Computed values

We ran DFT-HSE06 on HfSnS4 [Pc] and found that its calculated smallest direct gap is 1.192 eV.
When GaAl7As4Sb4 [Cm] (-1.5% biaxial strain in the (100) plane) is calculated with PET-MAD-S 1.6 (machine-learned potential), the energy relative to the unstrained cell is 5.188 meV/atom and the mean in-plane stress, positive in tension is -2.143 GPa.
We ran DFT (LDA) on Nb3SnS6Se2 [Pm] and found that its density of states within about 0.4 eV of the Fermi level is 0.513 states/eV per atom.
When bridgmanite (MgSiO3) [Pnma] (uniaxial strain ε = +0.75% along [100]) is calculated with mBJ, the mean electron mass is 0.51 electron masses.
When ordered Ta0.4Nb0.6N [P-6m2] is calculated with PET-OMat-S (machine-learned potential), the lowest optical phonon at the zone centre (negative if imaginary) is 84.50 cm⁻¹.
When TiO2-II [Pbcn] (uniaxial strain ε = -0.8% along [001]) is calculated with GFN1-xTB (tight binding), the volume is 9 Å³ per atom. Experiment gives unstrained TiO2 (P42/mnm) a volume of 10.39 Å³/atom (diffraction).
We ran DFT-PBEsol on In [Im-3m] and found that its density is 7.364 g/cm³, its mean distance to the nearest neighbour is 3.228 Å, its lattice constant a is 3.727 Å and its mean distance from the In site to its 8 nearest neighbours is 3.228 Å. As measured, In (A6, tetragonal, I4/mmm) has a density of 7.28 g/cm³ (x-ray).
We ran PET-OMat-S (machine-learned potential) on ordered W0.5Mo0.5Co3 [P-6m2] (strained +5.4% in shear between [1-100] and [0001]) and found that its energy relative to the unstrained cell is 12.26 meV/atom and its shear stress is 6.366 GPa.
When Cr [Im-3m] is calculated with DFT-PBEsol, the density of states within about 0.2 eV of the Fermi level is 0.687 states/eV per atom, the mean Fermi velocity is 5.403 10⁵ m/s, the shear modulus (Hill average) is 130.0 GPa, the Young's modulus (Hill average) is 338.4 GPa, the elastic constant C11 is 534.0 GPa and the elastic constant C12 is 159.1 GPa. Experiment gives it a shear modulus of 121 GPa (isotropic-solid value), a Young's modulus of 290 GPa (bcc, 293 K), a C11 of 339.8 GPa (bcc, 298 K) and a C12 of 67.8 GPa (single crystal, 300 K).
We ran SevenNet-0 (machine-learned potential) on ordered Cd0.75Zn0.25Se0.5Te0.5 [P3m1] (uniaxial strain ε = -1.5% along [0001]) and found that its lowest optical phonon at the zone centre (negative if imaginary) is 22.83 cm⁻¹.
We ran PET-OMat-S (machine-learned potential) on MnVAsP [P3m1] (at 1.5 GPa) and found that its volume is 14 Å³ per atom.
When Cu2PbGeS4 [I-4] (+2.4% biaxial strain in the (001) plane) is calculated with DFT-PBEsol, the hole mass (harmonic mean over directions) is 0.818 m_e, the energy relative to the unstrained cell is 3.829 meV/atom and the mean in-plane stress, positive in tension is 1.159 GPa.
When Al3NPAs [P3m1] (uniaxial strain ε = +0.75% along [0001]) is calculated with PBE+D3, the energy relative to the unstrained cell is 0.488 meV/atom and the uniaxial stress, positive in tension is 1.344 GPa.
When GeSi5N8 [Pm] (-0.8% biaxial strain in the (010) plane) is calculated with DFT (LDA), the longest distance from N to its first shell of neighbours is 1.815 Å and the strain normal to the (010) plane is 0.368 %.
When ordered Si0.5Sn0.5 [P63mc] (uniaxial strain ε = -1% along [1-100]) is calculated with PET-MAD-S 1.6 (machine-learned potential), the volume is 27 Å³ per atom.
When YInGa4N6 [Cm] is calculated with DFT-PBE, the lattice constant a is 5.863 Å, the lattice constant b is 10.19 Å, the lattice constant c is 5.355 Å, the density is 5.885 g/cm³, the mean distance to the nearest neighbour is 2.012 Å and the β of the conventional cell is 90.07 °.
We ran GFN1-xTB (tight binding) on Rh [Fm-3m] (at a pressure of 5 GPa) and found that its volume is 14 Å³ per atom. Measurements on Rh (Fm-3m) at ambient pressure find a volume of 13.75 Å³/atom (diffraction).
We ran DFT-HSE06 on AgAsBr4 [C2/m] and found that its calculated smallest direct gap is 2.143 eV.
We ran DFT-PBE on cubic perovskite CsCaF3 [Pm-3m] (biaxially strained by +1% in the (001) plane) (remark: doubtful) and found that its hole mass (harmonic mean over directions) is 3.663 m_e.
We ran DFT-r2SCAN on HfZrNb2O8 [Amm2] (-2% biaxial strain in the (001) plane) and found that its energy relative to the unstrained cell is 17.42 meV/atom and its mean in-plane stress, positive in tension is -12.85 GPa.
We ran DFT-r2SCAN on PdCo3 [R-3m] and found that its density of states within about 0.2 eV of the Fermi level is 0.906 states/eV per atom, its mean Fermi velocity is 3.362 10⁵ m/s, its spin polarisation near the Fermi level is -70.11 % and its largest spin moment on one atom is 2.018 μB.
When ordered Sb2Se0.5Te2.5 [P1] is calculated with SevenNet-0+D3(BJ) (machine-learned potential), the bulk modulus is 44 GPa.
We ran CHGNet 0.3.0 (machine-learned potential) on MgHgSe2 [R3m] (at 4.5 GPa) (remark: doubtful: it relaxed to a cell whose proportions differ from the given one's by over 8%) and found that its volume is 26 Å³ per atom.
When L21 Fe2CoGa is calculated with DFT-PBE, the energy of formation is 0.0 eV per atom.